Calculated properties

Compound & Space group & Case & Functional & Calculated band-gap energy [eV] & measured \\
\hline
BaSrO$_{2}$ & P4/mmm & - & GW (G₀W₀@r2SCAN) & 4.02 & - \\
BaMgZnN$_{2}$ & P-3m1 & - & HSE06 & 1.76 & - \\
LiVRh2 & Fm-3m & - & HSE06 & 0.00 & - \\
TaI$_{3}$Br$_{2}$ & P-1 & - & HSE06 & 2.02 & - \\
SrCeF$_{6}$ & P2$_{1}$/m & non-spin-polarized & r2SCAN & 2.61 & - \\
Cs2CuAuCl6 & I4/mmm & - & HSE06 & 0.84 & - \\
CsCl-type PtAl & - & non-spin-polarized & r2SCAN & 0.00 & PtAl (cubic chiral B20 (FeSi type), P213): band gap = 0 eV (metallic, no gap) \\
rhombohedral moly disulfide & - & - & HSE06 & 1.42 & - \\
ZrSiH & Cmcm & - & PBE & 0.00 & - \\
Ag$_{3}$F$_{8}$ & P-1 & - & HSE06 & 2.37 & - \\
silver hexachlororhenate(IV) (Ag$_{2}$ReCl$_{6}$) & R-3 & - & HSE06+D3 & 2.54 & - \\
olivine-type Ca$_{2}$SiSe$_{4}$ & - & - & HSEsol & 3.41 & - \\
rubidium tin tribromide (RbSnBr$_{3}$) & Pnma & - & r2SCAN+rVV10 & 1.22 & - \\
RbAlMoI$_{7}$ & P2$_{1}$ & - & r2SCAN+rVV10 & 1.62 & - \\
Cs$_{2}$MgBr$_{2}$Cl$_{2}$ & Pnma & - & HSEsol & 5.84 & - \\
β-plumbic oxide & - & - & HSE06 & 0.00 & optical gap = 1.7 eV (β) \\
NaSrCu$_{2}$F$_{7}$ & C2/c & - & HSE06 & 4.19 & - \\
LaAgO$_{2}$ & R-3m & - & r2SCANh & 4.05 & - \\
sodium beryllium borate fluoride (NaBe$_{2}$(BO$_{3}$)F$_{2}$) & C2 & - & r2SCAN & 6.77 & - \\
LiAlSiO$_{4}$ & I-4 & - & r2SCAN & 6.09 & - \\
TiSe$_{2}$S & P2$_{1}$/m & - & HSE06 & 0.63 & - \\
Li$_{2}$CaCO$_{4}$ & I-42m & - & HSE06 & 7.36 & - \\
Y$_{3}$SiTe$_{6}$ & P2/m & - & HSE06 & 1.16 & - \\
Li$_{2}$LuYO$_{4}$ & P2$_{1}$ & - & HSE06 & 5.69 & - \\